crystal & space group & system & experiment & functional & remark & result \\
\hline
low-pressure magnesium boronitride & - & at 12 GPa & - & DFT-HSE06 & - & theoretical smallest direct gap 2.728 eV \\
ZrRu2Si & Fm-3m & -1% uniaxial strain along [001] & - & MGGAC & - & theoretical band gap 0.42 eV \\
GaAl2P3 & I-4m2 & +1% biaxial strain in the (001) plane & - & SCAN & - & theoretical band gap 1.81 eV \\
Bi4Al3GaO12 & P-1 & - & - & DFT-PBEsol & - & formation energy -2.00 eV per atom \\
Sr2NbO4 & I4/mmm & +2% uniaxial strain along [110] & - & HSEsol & - & lowest optical phonon at the zone centre (negative if imaginary) 80.71 cm⁻¹ \\
WMo2Mn & F-43m & - & - & vdW-DF3-opt2 & - & elastic constant C44 111.3 GPa; Poisson's ratio (Hill average) 0.316; longitudinal speed of sound in a polycrystal 5.939 km/s; transverse speed of sound in a polycrystal 3.081 km/s; elastic Debye temperature 422.0 K \\
AgCu2AsSe4 & Pmn21 & - & - & DFT-r2SCAN & without LO-TO splitting & highest zone-center phonon frequency 248 cm⁻¹ \\
VMn2 & I4/mmm & - & - & HISS & without LO-TO splitting & highest zone-center phonon frequency 405 cm⁻¹ \\
TaNbWMo3 & Pm & - & - & PET-OMat-S (machine-learned potential) & without LO-TO splitting & highest zone-center phonon frequency 259 cm⁻¹ \\
niobium hemicarbide & P-3m1 & - & - & HISS & without LO-TO splitting & highest zone-center phonon frequency 659 cm⁻¹ \\
CrCo2In & I4/mmm & - & - & DFT-PBEsol & - & volume 12.7 Å³ per atom \\
germanium disulphide & Fdd2 & -1.6% uniaxial strain along [010] & - & PET-OMAD-S (machine-learned potential) & without LO-TO splitting & highest zone-center phonon frequency 423 cm⁻¹ \\
Yb2ScInO & P4/mmm & - & - & DFT-HSE06 & - & lowest optical phonon at the zone centre (negative if imaginary) 80.98 cm⁻¹ \\
aluminium arsenide & - & -3% uniaxial strain along [110] & unstrained AlAs (F-43m): refractive index 2.98 (at 870 nm); unstrained AlAs (zincblende, F-43m): electronic permittivity 8.16 & DFT-r2SCAN & - & lowest optical phonon at the zone centre (negative if imaginary) 359.3 cm⁻¹; mean electronic relative permittivity 8.183; long-wavelength refractive index (mean over directions) 2.861 \\
C16 Zr2Ni & I4/mcm & - & formation enthalpy -93.5 kJ/mol, or -0.323 eV per atom (by direct synthesis calorimetry) & DFT-PBEsol & - & formation energy -0.35 eV per atom \\
IrPtAl2 & Fm-3m & - & - & DFT-HSE06 & - & theoretical band gap 0.00 eV \\
Al6MoWCo4 & I4/mmm & on the lattice of Ti6MoWCo4 & - & PBEsol+SOC & - & density of states within about 0.4 eV of the Fermi level 0.747 states/eV per atom; largest spin moment on one atom 0.427 μB; largest orbital moment on one atom, in size 0.030 μB \\
TiAl3-type VPd3 & - & +2% biaxial strain in the (001) plane & - & vdW-DF2 & without LO-TO splitting & highest zone-center phonon frequency 185 cm⁻¹ \\
ordered Mg0.5Zn0.5Se & I-42d & - & - & DFT (LDA) & - & mean electronic relative permittivity 5.950; long-wavelength refractive index (mean over directions) 2.439; birefringence (extraordinary less ordinary index) 0.020 \\
ordered CdSe0.75Te0.25 & Cm & - & - & DFT-r2SCAN & - & lowest optical phonon at the zone centre (negative if imaginary) 30.24 cm⁻¹ \\
ScNi2Ge2 & I4/mmm & - & - & DFT-PBEsol & - & formation energy -0.64 eV per atom \\
BaSr2O3 & Immm & - & - & DFT (LDA) & - & theoretical band gap 2.33 eV \\
CuTlTe2 & I-42d & -1.5% biaxial strain in the (001) plane & - & DFT-PBEsol & - & density of states within about 0.2 eV of the Fermi level 0.117 states/eV per atom; energy relative to the unstrained cell 2.210 meV/atom; mean in-plane stress, positive in tension -0.795 GPa \\
La2Cu2Sn & Immm & - & - & DFT-PBEsol & - & theoretical band gap 0.00 eV \\